Computed values

compound & space group & case & expt. & functional & remark & result \\
\hline
B6As5Sb & Pm & - & - & DFT (PBEsol) & - & volume 14 Å³ per atom \\
Mg3Ni2Mn & P4/mmm & - & - & DFT-LDA & not the ground state; doubtful: it includes the strain energy of another functional's geometry & formation energy 0.2 eV per atom \\
Sn2ZrHf2S10 & P-3m1 & - & - & HSE06+D3(BJ) & - & calculated band gap 1.8 eV \\
MnSeO4 & Cmcm & -1.5% biaxial strain in the (001) plane & unstrained MnSeO4 (α, NiSO4 type, Cmcm): ordered moment = 4.76 μB (for Mn, 5 K, neutron diffraction) & revTPSS & - & largest spin moment on one atom 4.464 μB \\
Na2ScPSe2S2 & P2/m & - & - & MS2 & doubtful: it includes the strain energy of another functional's geometry & formation energy -1.0 eV per atom \\
NbCs2I6 & Fm-3m & +2.4% biaxial strain in the (110) plane & - & DFT (PBEsol) & - & energy relative to the unstrained cell 3.259 meV/atom; mean in-plane stress, positive in tension 0.506 GPa \\
ZnO & F-43m & +3.38% shear strain between [110] and [001] & - & DFT (PBEsol) & doubtful & onset of strong absorption (10 per μm) 2.219 eV \\
MoKCs2F6 & Fm-3m & - & - & DFT (r2SCAN) & - & Poisson's ratio (Hill average) 0.297; longitudinal speed of sound in a polycrystal 3.835 km/s; transverse speed of sound in a polycrystal 2.062 km/s; elastic Debye temperature 254.7 K \\
NiRuVSi3 & R3m & - & - & DFT (r2SCAN) & - & calculated band gap 0.0 eV \\
Ni2SiO4 spinel & - & -1.5% uniaxial strain along [111], other dimensions held & - & mBJ & - & magnetic moment 0.6 μB per atom \\
HfOS & P213 & +1.5% uniaxial strain along [001] & - & DFT (r2SCAN) & - & density 8.164 g/cm³; mean distance to the nearest neighbour 2.238 Å; shortest distance from Hf to its first shell of neighbours 2.072 Å; longest distance from Hf to its first shell of neighbours 2.082 Å; mean transverse strain -0.469 % \\
Pt3Co2Fe & Cm & - & - & DFT (PBEsol) & - & magnetic moment 1.2 μB per atom \\
AuCu5Co4Hf6 & Amm2 & - & - & AM05 & - & density of states within about 0.4 eV of the Fermi level 0.713 states/eV per atom \\
TaKN2 & Fd-3m & - & TaKN2 (Pbca): band gap = 2.5 eV (powder, diffuse reflectance) & hybrid DFT (HSE06) & - & calculated band gap 2.4 eV \\
VCrAs2 & Pmc21 & - & - & DFT (r2SCAN) & - & lattice constant a 3.306 Å; lattice constant b 6.152 Å; lattice constant c 5.710 Å; density 7.227 g/cm³; mean distance to the nearest neighbour 2.396 Å \\
Rb3MnCl5 & I4/mcm & - & - & hybrid DFT (HSE06) & - & formation energy -1.9 eV per atom \\